PrPt5 (P6/mmm): calculated and measured properties

Volume
- expt.: 18.10 Å³/atom (diffraction)
- calculated, MACE-MPA-0 (machine-learned potential): 18.94 Å³/atom
- calculated, r²SCAN+rVV10: 18.31 Å³/atom
- calculated, PBE: 18.91 Å³/atom
- calculated, r2SCAN: 18.53 Å³/atom
- calculated, r²SCAN-L: 18.84 Å³/atom
- calculated, PBEsol: 17.95 Å³/atom

Lattice constant a
- expt.: 5.35 Å (quoted from Pearson's handbooks)
- expt.: 5.348 Å (diffraction)
- calculated, PBEsol: 5.333 Å

Lattice constant c
- expt.: 4.39 Å (quoted from Pearson's handbooks)
- calculated, PBEsol: 4.371 Å